Calculated properties

## C7H7FO4 (P-1, no. 2)
DD-PBE0 results
calculated band gap E_g: 5.50 eV

## Pd-Mg-Al compound Pd4Mg3Al (P4/mmm, no. 123), P4/mmm ordering, 33% unlike pairs
TPSS results
density of states within about 0.4 eV of the Fermi energy: 0.371 states/eV per atom

## hexagonal Mn5Ge3 (P63/mcm, no. 193), -2.4% isotropic strain within the (0001) plane
DFT (PBEsol) results
a: 6.854 Å
unit-cell parameter c: 4.928 Å
mass per unit volume: 8.158 g cm⁻³
average nearest-neighbor distance: 2.387 Å
shortest Mn nearest-neighbour distance: 2.370 Å
longest Mn–X distance (X = first-shell neighbor): 2.967 Å
experimental value: unstrained Mn5Ge3 (hexagonal D8_8 (Mn5Si3 type), P63/mcm): a = 7.184, c = 5.053 Å (300 K, diffraction)

## hafnium copper silver germanide (Hf4CuAg3Ge8) (I-42m, no. 121)
DFT (PBEsol) results
ΔH_f: -0.39 eV atom⁻¹

## cobalt platinum nitride (Co3PtN) (P-4m2, no. 115)
r2SCAN meta-GGA results
remark: not the ground state
total magnetic moment per atom: 0.00 μ_B/atom

## C10H18Br2N4S2Sn (P-1, no. 2)
rVV10 results
remark: doubtful: the cell isn't fully relaxed
lowest Γ-point phonon frequency excluding acoustic modes (imaginary reported as negative): -41.76 cm^-1

## Mg2Au3Ag4 (C2/m)
MS-PBEl results
density of states within about 0.2 eV of the Fermi energy: 0.236 states/eV per atom

## iridium bismuth telluride (IrBiTe) (Pmn21, no. 31)
WC results
remark: doubtful: it includes the strain energy of another functional's geometry
ΔH_f: -0.24 eV atom⁻¹

## zirconium niobium iron phosphide (ZrNbFe2P2) (Pmn21, no. 31), strained +4.5% in shear between [001] and [010]
DFT (PBEsol) results
remark: doubtful: the average over energy may be far from the value at the Fermi level itself, and can even change the other way
density of states within about 0.4 eV of the Fermi energy: 0.655 states/eV per atom

## calcium magnesium lead phosphide (CaMgPb2P4) (I-4, no. 82)
r2SCAN+D3(BJ) results
calculated E_g (direct): 0.831 eV

## Mn-Al compound MnAl (Pm-3m, no. 221), +1% isotropic strain within the (110) plane
r2SCAN meta-GGA results
mass per unit volume: 4.832 g cm⁻³
average nearest-neighbor distance: 2.622 Å
shortest Mn nearest-neighbour distance: 2.622 Å
longest Mn–X distance (X = first-shell neighbor): 2.647 Å
ε_zz (z normal to the (110) plane): -0.400 %
experimental value: unstrained MnAl (τ (L1_0), P4/mmm): density = 5.2 g/cm³

## C7H8N4Te (P21), -3% biaxial strain in the (010) plane
HISS results
m_e*: 4.05 m0

## strontium oxide (SrO) (P63/mmc, no. 194), -2% isotropic strain within the (11-20) plane
TASK results
50th-percentile optical transition energy: 10.85 eV

## AlGeTe3 (P-31m)
r2SCAN+D3(BJ) results
a: 6.925 Å
unit-cell parameter c: 7.161 Å
mass per unit volume: 5.388 g cm⁻³
average nearest-neighbor distance: 2.590 Å

## Cd3 Mg1 Se2 Te2 (P3m1, no. 156)
DFT (PBEsol) results
ΔH_f: -0.56 eV atom⁻¹

## Cl (Cmce, no. 64), under uniaxial strain of +0.75% in the [100] direction
HSE06+D3 results
remark: doubtful
hole eff. mass (directional harmonic avg.): 7.072 m0